{"compound": "CoIr", "space_group": "R-3m", "method": "LAK", "D(E) averaged from about 0.4 eV below to about 0.4 eV above EF [states/eV per atom]": 1.002, "largest on-site spin moment [Bohr magnetons]": 2.036}
{"compound": "paraelectric hexagonal MnYO3", "method": "GGA-PBE", "lattice parameter a [Å]": 3.606, "c lattice constant [Å]": 11.32, "calculated density [g cm⁻³]": 4.999, "mean NN distance [Å]": 1.999, "measured": "MnYO3 (hexagonal, P63cm): density 5.14 g/cm³ (single crystal)"}
{"compound": "Hg2SSe", "space_group": "R-3m", "method": "GGA-PBE", "mean atomic volume [Å³ per atom]": 23.1}
{"compound": "RuLaSi3", "space_group": "I4mm", "method": "GGA-PBE", "mean atomic volume [Å³ per atom]": 18.2}
{"compound": "kalsilite (KAlSiO4)", "space_group": "P63", "method": "HSE", "calculated smallest valence-to-conduction band gap at the same k-point [eV]": 6.447}
{"compound": "Ga4N3P", "space_group": "P-6m2", "method": "vdW-DF", "calculated band gap Eg [eV]": 0.26}
{"compound": "InSc4N5", "space_group": "I4/mmm", "method": "GGA-PBE", "K0 [GPa]": 189}
{"compound": "defect chalcopyrite In2ZnSe4", "system": "+2% (001) biaxial strain", "method": "PET-OMAD-S (machine-learned potential)", "lowest zone-center optical phonon frequency (negative if imaginary) [cm-1]": 67.05}
{"compound": "Fe6GaSn", "space_group": "P-6m2", "method": "GGA-PBEsol", "ΔEf [eV per atom]": -0.04}
{"compound": "SrZrO3", "space_group": "Cmcm", "method": "GGA-PBEsol", "ΔEf [eV per atom]": -3.41, "measured": "SrZrO3 (Pnma): formation enthalpy -1767.3 kJ/mol, or -3.6634 eV/atom (298 K)"}
{"compound": "Zr2CN", "space_group": "R-3m", "method": "GGA-PBEsol", "lowest zone-center optical phonon frequency (negative if imaginary) [cm-1]": 172.7}
{"compound": "wurtzite CdSe", "method": "TPSS", "mean atomic volume [Å³ per atom]": 29.8, "measured": "volume 28.05 Å³/atom (diffraction)"}
{"compound": "AgYGe", "space_group": "P-62m", "system": "-1% uniaxial strain parallel to [11-20]", "method": "GGA-PBEsol", "remark": "doubtful: the k-mesh, or the interpolation on it, may be too coarse", "D(E) averaged from about 0.2 eV below to about 0.2 eV above EF [states/eV per atom]": 0.144}
{"compound": "MoWS4", "space_group": "P-6m2", "method": "HSE", "calculated band gap Eg [eV]": 1.36, "measured": "MoWS4 (alloy, P63/mmc): band gap 1.4 eV (photoluminescence at ambient conditions)"}
{"compound": "GaIn3PAs3", "space_group": "R3m", "system": "-1.5% uniaxial strain parallel to [11-20]", "method": "PW91", "total energy per atom referenced to zero strain [meV atom⁻¹]": 1.383, "uniaxial stress (tension positive) [GPa]": -1.105}
{"compound": "Na2TaNbO6", "space_group": "Fm-3m", "system": "at 12 GPa", "method": "GGA-PBEsol", "calculated band gap Eg [eV]": 2.01}
{"compound": "SnPbCs2Br6", "space_group": "P4/mmm", "system": "+2.4% (110) biaxial strain", "method": "GGA-PBE", "lattice strain perpendicular to the (110) planes [%]": -2.181}
{"compound": "hcp Hf", "space_group": "P63/mmc", "system": "-1.5% biaxial strain in the (10-10) plane", "method": "GGA-PBEsol", "c lattice constant [Å]": 4.915, "calculated density [g cm⁻³]": 14.03, "mean NN distance [Å]": 3.053, "minimum first-shell coordination distance d_min of Hf [Å]": 3.053, "longest Hf–X distance (X = first-shell neighbor) [Å]": 3.173, "lattice strain perpendicular to the (10-10) planes [%]": 1.162, "measured": "unstrained Hf (hcp (A3), P63/mmc): a = 3.188, c = 5.044 Å (293 K); unstrained Hf (hcp, P63/mmc): density 13.3 g/cm³ (298 K)"}
{"compound": "LiNaAs2Se4", "space_group": "Cm", "method": "HSE", "calculated band gap Eg [eV]": 0.91}
{"compound": "SnSiC2", "space_group": "P3m1", "system": "-3% [0001] uniaxial strain, lateral dimensions fixed", "method": "RPBE", "calculated smallest valence-to-conduction band gap at the same k-point [eV]": 2.188}
{"compound": "zinc blende SiGe", "space_group": "F-43m", "system": "+1.8% shear deformation between [110] and [001]", "method": "TPSS", "calculated smallest valence-to-conduction band gap at the same k-point [eV]": 1.516}
{"compound": "NiFe2Mn3", "space_group": "Pmm2", "method": "MEAM (force field)", "K0 [GPa]": 153}
{"compound": "TaPI", "space_group": "P-6m2", "system": "P-6m2 ordered phase, 30% dissimilar pairs", "method": "r2SCAN+D3(BJ)", "mean atomic volume [Å³ per atom]": 22.1}
{"compound": "CdMgCl4", "space_group": "P2/m", "method": "PBE+D3(BJ)", "mean atomic volume [Å³ per atom]": 23.6}